Simulation summary

compound	space group	case	theory	remark	result	measured
Hf2NbTaTiC5	No. 44	-	PBE	-	density of states within about 0.4 eV of the Fermi level 0.264 states/eV per atom	-
WMo2	No. 139	Nb(W), 1 in every 9 substituted	PBEsol	-	density of states within about 0.4 eV of the Fermi level 0.577 states/eV per atom	-
ordered Bi2S1.5Se1.5	No. 12	two-dimensional crystal, number of layers: 2	HSE06@PBE	-	calculated smallest direct gap 0.972 eV	-
(010) PdAuSn8 surface	No. 21	slab thickness = 5.8 Å	r2SCAN+rVV10	-	surface energy 0.5 J/m²	-
Hf2Ti3CN4	No. 166	neutral V(N) (next to 6 Ti), relative to the pure elements, supercell of 40 atoms	PBEsol	-	formation energy 2.8 eV	-
ordered Hf0.5Zr0.5SiO4	No. 119	B(Si) (site 1 of 2), 1 in every 6 substituted	PBEsol	-	net spin moment of the cell 1 μB; largest spin moment on one atom 0.175 μB	-
Ca2Y2CAs2	No. 187	-	SevenNet-l3i5 (machine-learned potential)	-	elastic constant C44 28.10 GPa; Poisson's ratio (Hill average) 0.343	-
CsKSe3	Cm	-	PBEsol	-	hole mass (harmonic mean over directions) 1.383 m_e	-
2H-tungsten disulfide	-	two-dimensional crystal, 1-layer slab	r2SCAN+rVV10	-	electron affinity 3.9 eV	WS2 (R3m): electron affinity = 3.62 eV (film, 1 layer, inverse photoemission with UPS)
indium oxychloride (InOCl)	No. 59	two-dimensional crystal, 1-layer slab	r2SCAN+rVV10	-	calculated band gap 3.2 eV	-
hexagonal Gd2O3	P-3m1	(0001) surface, 17.5 Å film	r2SCAN	-	net magnetic moment 2.8 μB per atom	-
InGaAlN3	P3m1	neutral N vacancy (next to 3 Ga and 1 In), 24-atom cell	HSE06	-	calculated widest gap near the Fermi level 1.360 eV; calculated gap between filled and empty levels 0.000 eV	-
(110) cubic indium nitride surface	-	slab thickness = 14.1 Å	PBEsol	-	calculated band gap 0.3 eV	bulk InN (zincblende, F-43m): band gap = 0.61 eV (direct)
(10-10) wurtzite gallium arsenide surface	No. 186	slab thickness = 10.4 Å	PBEsol	-	mean distance to the nearest neighbour 2.432 Å; distance between the film's outermost nuclei 8.647 Å; shortest distance between two atoms 2.377 Å	-
(10-10) wurtzite boron nitride surface	-	slab thickness = 13.2 Å	PBEsol	-	ionization potential 6.5 eV	-
(110) chalcopyrite copper gallium diselenide surface	No. 122	slab thickness = 3.9 Å	PBEsol	-	electron affinity 3.7 eV	CuGaSe2 (I-42d): electron affinity = 4 eV
(111) fluorite-type cobalt disilicide surface	-	slab thickness = 6.2 Å	PBE	-	density of states within about 0.2 eV of the Fermi level 0.573 states/eV per atom	-
L10 FePd	P4/mmm	(110) surface, 9.6 Å film	PBE	-	surface energy 1.8 J/m²	-
(010) InAl2AsBi2 surface	No. 8	slab thickness = 4.5 Å	PBE	-	calculated smallest direct gap 1.225 eV	-
Ti3Ag	P63/mmc	(0001) surface, 7.2 Å film	PBEsol	-	mean distance to the nearest neighbour 2.785 Å; distance between the film's outermost nuclei 4.672 Å; shortest distance between two atoms 2.765 Å	-
Li2AgCd	-	(100) slab, ≈11-Å-thick layer, film plane {110} in the underlying cubic frame, outermost Ag exchanged for Mg	PBEsol	doubtful	density of states within about 0.2 eV of the Fermi level 0.406 states/eV per atom	-
ordered KI0.75Cl0.25	No. 221	-	PBEsol	-	mean electronic relative permittivity 2.793; long-wavelength refractive index (mean over directions) 1.671; birefringence (extraordinary less ordinary index) 0.000	-
MgO	F-43m	neutral O vacancy, 32-atom cell, O-rich	PBE	-	formation energy 6.1 eV	-
AgPt	P4/mmm	-	rev-vdW-DF2	-	shear modulus (Hill average) 44.58 GPa; Young's modulus (Hill average) 122.8 GPa; Poisson's ratio (Hill average) 0.378; longitudinal speed of sound in a polycrystal 3.851 km/s; transverse speed of sound in a polycrystal 1.706 km/s; elastic Debye temperature 225.5 K	-